crystal	space group	system	functional	result	experiment
TiN-gated stack (high-k: 1.8 nm HfO2, IL: 0.4 nm SiO2) incorporating 3 N (O plane) and 4 Pt (contact plane)	-	-	VASP (PBE)	threshold voltage 0.935 V; log10 of the gate leakage -8.29 A/cm²; channel charge 0.000173 10¹²/cm²; effective work function 5.12 eV	-
YZrPd2	Pmmn	-	DFT (r2SCAN)	volume 20.6 Å³/atom	-
LaIrZnSnGe	P4/nmm	-	DFT (r2SCAN)	formation energy -0.70 eV/atom	-
Ra2CuO2I	R-3m	-	r2SCAN+rVV10	volume 29.6 Å³/atom	-
Sr3YScO6	R-3c	-	DFT (r2SCAN)	density 5.00 g/cm³; energy above competing phases 29 meV/atom; cohesive energy 6.15 eV/atom	-
InSe: monolayer InSe with 1 F and 2 O added, structure 2264e0	-	-	our DFT code (PBEsol)	energy from the start -4.30 eV	-
Ga-doped Si with a doping level of 10^19.8 cm⁻³ and a growth temperature of 1200 °C	-	-	VASP (PBEsol with hybrid band edges)	log10 of the holes per cm³ 19.80; supersaturation -0.137 eV	-
CrSiO5	Cmc2_1	-	r2SCAN+rVV10	net magnetic moment 0.00 μB/atom	-
H in Pd with 8 ppm vacancies at 125 °C	-	-	our DFT code (LDA)	migration barrier 0.323 eV; trap's binding energy 0.201 eV; log10 of the apparent Sieverts' constant in mol/(m³ Pa^½) 5.10; log10 of the permeability in mol/(m s Pa^½) -5.449	-
HfSnS3	Pnma	-	r2SCAN+rVV10	volume 23.7 Å³/atom	volume 23.42 Å³/atom (diffraction)
NaHoCl4(010)	P-1	-	r2SCAN+rVV10	adsorption energy of CO by the try's functional -0.36 eV	-
Rb2BaCdF6	P21	-	DFT (r2SCAN)	volume 19.9 Å³/atom	-
Ag3Pd/Ag(111) at −1% strain, 30 °C	-	-	RPBE	d-band centre -3.77 eV; lowest exchange energy with the second layer -0.22 eV; CO adsorption energy -0.929 eV	-
LiOsP	P4/nmm	-	r2SCAN+rVV10	formation energy -0.46 eV/atom	-
KLiCdO2	C2/m	-	DFT (r2SCAN)	volume 14.6 Å³/atom	-
NaBiO2	C2/c	-	r2SCAN+rVV10	formation energy -1.52 eV/atom	-
RbBF4	P-43m	-	r2SCAN+U ΔSCF, scaled to measurement	estimated energy of Eu²⁺'s lowest 4f-5d absorption 3.61 eV	-
alpha-CdCrO4	-	-	hybrid DFT (HSE06)	calculated band gap 3.50 eV	-
Ir2ZnB2	I4/mmm	-	DFT (r2SCAN)	volume 11.1 Å³/atom	volume 11.08 Å³/atom (diffraction)
Si: the Si(001) surface with 2 N and 2 H added, structure 8ad2dd	-	-	our DFT code (PBEsol)	energy from the start -1.90 eV	-
MgAl3C3	P63/mmc	-	DFT (r2SCAN)	formation energy -0.06 eV/atom	-
BaPa2Ir3	Cmcm	-	DFT (r2SCAN)	density 12.47 g/cm³; cohesive energy 6.78 eV/atom; states at Fermi level 0.711 per eV per atom	-
Cu Σ5(210) with two B	-	-	DFT-PBE	boundary energy -0.579 J/m²; segregation energy -1.37 eV per solute; segregation energy of the least bound solute -1.42 eV; boundary expansion 0.564 Å	-
Sc2Ir3Ga	P6_3/mmc	-	DFT (r2SCAN)	net magnetic moment 0.00 μB/atom	-
MgNbN2	I4_1/amd	-	DFT (r2SCAN)	calculated band gap 0.00 eV	-
YbPtZn	Pnma	-	DFT (r2SCAN)	formation energy -0.98 eV/atom	-
SrMgF4	Cmc2_1	-	DFT (r2SCAN)	formation energy -4.04 eV/atom	-
TlAlI4	P21/m	(10-1) surface	r2SCAN+rVV10	semilocal ionisation energy 6.38 eV; semilocal electron affinity 3.21 eV	-
Cs2ZnTi2O6	C222_1	-	DFT (r2SCAN)	net magnetic moment 0.00 μB/atom	-
Na2PtC2	P-3m1	-	r2SCAN+rVV10	volume 17.7 Å³/atom	-
Ca2TiS4	Cmm2	-	DFT (r2SCAN)	density 2.51 g/cm³	-
Sc2CBr2	R-3m	-	optB86b-vdW	formation energy -1.39 eV/atom	-